formula	symmetry	case	theory	remark	result	experimental value
GaAlNAs	R3m	+2.4% shear, axes [0001] and [11-20]	r²SCAN	doubtful	electron-phonon coupling constant λ 0.241; electrons' mean free path at 300 K 12.46 nm	-
ZrNiSb	P6_3mc	-	GGA-PBEsol	-	lowest optical phonon at the zone centre (negative if imaginary) 115.2 cm⁻¹; resistivity from phonons at 300 K (in the basal plane) 113.5 μΩ cm; resistivity from phonons at 300 K (along c) 18.75 μΩ cm; electron-phonon coupling constant λ 0.255; electrons' mean free path at 300 K 6.380 nm	-
BaAg2Ga2	I4/mmm	-	PBEsol+D3(BJ)	-	volume 21.7 Å³ per atom	-
HfZr2Se3S3	P1	-	PET-OMat-S+D3(BJ) (machine-learned potential)	-	energy of formation -1.51 eV per atom	-
Ba2RuInO6	Fm-3m	(111) in-plane biaxial strain of +1.5%	r²SCAN	not the ground state	volume 14.1 Å³ per atom	unstrained Ba2RuInO6 (P-3m1): volume 14.34 Å³/atom (diffraction)
AlBAs2	P-4m2	+0.75% biaxial strain in the (001) plane	HSE	without LO-TO splitting	top optical phonon 637 cm⁻¹	-
Pd2CuAl4	P4/mmm	-	r²SCAN	-	resistivity at 300 K 7.4 μΩ cm	-
CuAg2C3N3S3	Cm	-	GGA-PBEsol	-	volume 19.8 Å³ per atom	-
NiAs-type AlAs	P6_3/mmc	-	GFN1-xTB (tight binding)	doubtful: it relaxed to a cell whose proportions differ from the given one's by over 8%	volume 16.7 Å³ per atom	AlAs (F-43m): volume 22.67 Å³/atom (diffraction)
Zr2Co2Ag	Immm	-	PBEsol+DMFT	-	largest lasting moment of a d shell in the paramagnet 0.229 μB; largest instantaneous moment of a d shell 1.454 μB; mass enhancement of the quasiparticles 1.287	-
TiZr2S3Se3	P3m1	lattice parameters set to HfZr2S3Se3 values	rVV10	without LO-TO splitting	top optical phonon 309 cm⁻¹	-
Ca3BSbO3	P6_3/mmc	-	r²SCAN	doubtful	lattice thermal conductivity along the c axis at 300 K 3.227 W/(m K)	-
MgHfAgZn	F-43m	-	BEEF-vdW	-	lowest optical phonon at the zone centre (negative if imaginary) 110.0 cm⁻¹	-
Ti3VNiZn	Imm2	-	HSE	doubtful: it relaxed to a cell whose proportions differ from the given one's by over 8%	energy of formation -0.13 eV per atom	-
GaAl3P3Sb	Cm	under an applied pressure of 4 GPa	optB88-vdW	-	volume 21.8 Å³ per atom	-
GeSiC2	R3m	+2.4% shear, axes [1-100] and [0001]	HSE	-	theoretical band gap 0.91 eV	-
LiAgO2	Pmna	-	MACE-MPA-0 (machine-learned potential)	-	energy of formation -0.86 eV per atom	-
Ti3TaSe6Te2	P2/m	-	rVV10	-	lowest optical phonon at the zone centre (negative if imaginary) -53.69 cm⁻¹	-
BaMgTl3	I-4m2	-	rSCAN	doubtful: it includes the strain energy of another functional's geometry	energy of formation -0.32 eV per atom	-
AgIn2PSe2	I-4m2	(001) in-plane biaxial strain of +0.5%	HSE	-	volume 27.5 Å³ per atom	-
Mg3Cd2ZnTe6	P-4m2	-	r²SCAN	-	lowest optical phonon at the zone centre (negative if imaginary) 28.85 cm⁻¹; mean lattice thermal conductivity at 300 K 5.133 W/(m K); lattice thermal conductivity across the c axis at 300 K 5.815 W/(m K); lattice thermal conductivity along the c axis at 300 K 3.769 W/(m K); mean lattice thermal conductivity at 300 K with a single isotope of each element 5.271 W/(m K)	-
Sr2YScNi4Zn2	C222	lattice parameters set to Sr2YScPt4Zn2 values	GGA-PBEsol	-	theoretical band gap 0.00 eV	-
BiFeO3	R-3c	-	vdW-DF2	doubtful	energy of formation -1.39 eV per atom	-
laitakarite (Bi4Se3)	-	under uniaxial strain of -3% in the [1-100] direction	rVV10	-	volume 31.7 Å³ per atom	unstrained Bi4Se3 (R-3m): volume 30.08 Å³/atom (diffraction)
ZnAl2HfO6	R3	-	r2SCAN+D3(BJ)-ATM	without LO-TO splitting	top optical phonon 723 cm⁻¹	-
TaVWRu	P4mm	under uniaxial strain of -4.5% in the [110] direction	HSE	without LO-TO splitting	top optical phonon 320 cm⁻¹	-
Ga3AlPSb3	R3m	-	mBEEF	-	density of states within about 0.2 eV of the Fermi level 0.031 states/eV per atom	-
In3Al2P2As3	Imm2	+4.5% shear strain between [100] and [001]	optB88-vdW	-	theoretical smallest direct gap 0.381 eV	-
GaAl4Sb5	I-4m2	-	optB86b-vdW	-	mean electron mass 0.08 electron masses	-
MgBePH	P3m1	-	PET-OMAD-S (machine-learned potential)	-	bulk modulus 68 GPa	-
n = 2 Ruddlesden–Popper Sr3Ti2O7	-	-	r2SCAN+D3(BJ)-ATM	-	static permittivity 103.5	static permittivity 57.9 (Ruddlesden-Popper n=2, ceramic, 300 K, dielectric measurement)
MgWS4	P2/c	-	BLYP	-	theoretical band gap 0.00 eV	-